DFT results

compound	symmetry	case	theory	remark	result	expt.
MoTa$_{5}$	P4/mmm	-	GGA-PBEsol	-	DOS within ~0.2 eV of E$_{F}$ 1.100 states/eV per atom	-
B1 CdS	-	-	MN15-L	-	computed band gap E$_{g}$ 1.32 eV	CdS (P63mc): band gap = 2.42 eV
RhLa$_{2}$	R-3m	biaxially strained by -1.6% in the (0001) plane	r²SCAN	-	min. optical phonon freq. at Γ (imag. as negative) 60.78 1/cm	-
Al2SeS	Cm	-	rev-vdW-DF2	without LO-TO splitting	highest optical phonon frequency at Γ 464 1/cm	-
CdZn3SeTe3	Amm2	+1% biaxial strain in the (010) plane	r²SCAN	-	longest center-to-vertex distance in the Cd coordination polyhedron 2.818 angstrom; lattice strain perpendicular to the (010) planes -0.743 %	-
YMnIr2Al	I-4m2	-	HSE	not the ground state; without LO-TO splitting	highest optical phonon frequency at Γ 311 1/cm	-
Pd$_{2}$Nb	Immm	biaxially strained by -1% in the (100) plane	GGA-PBEsol	-	computed band gap E$_{g}$ 0.00 eV	-
CuKCl$_{2}$	I-42d	-	CHGNet 0.3.0 (machine-learned potential)	-	atomic volume 24.8 A^3/atom	-
Zn$_{2}$MgO$_{3}$	I-4m2	under 5 GPa	GGA-PBEsol	-	computed band gap E$_{g}$ 1.48 eV	Zn2MgO3 (alloy, P63mc): band gap = 3.99 eV (film, optical transmission)
Zr2GaC	P63/mmc	-	r²SCAN	-	density ρ 6.449 g/cm^3; average nearest-neighbor distance 2.471 angstrom; a-axis length 3.333 angstrom; cell parameter along the c axis 14.14 angstrom; mean distance d$_{avg}$ of the 3 nearest atoms from the Zr site 2.303 angstrom	-
CaGeI$_{4}$	C2/m	-	rVV10	-	atomic volume 38.3 A^3/atom	-
ZnAgAu$_{2}$	P4/mmm	under 3 GPa	HISS	-	computed band gap E$_{g}$ 0.00 eV	-
Co$_{8}$RhNi	P4/m	-	GGA-PBEsol	-	total magnetic moment per atom 1.47 μB/atom	-
WTaSe$_{2}$Te$_{2}$	P3m1	-	PBEsol+SOC	-	DOS within ~0.2 eV of E$_{F}$ 0.460 states/eV per atom	-
MnCa$_{2}$O$_{3}$	P-3m1	-	HSE	-	computed band gap E$_{g}$ 3.61 eV	-
PtTiNb$_{6}$	Pm-3	-	GGA-PBEsol	-	enthalpy of formation -0.22 eV per atom	-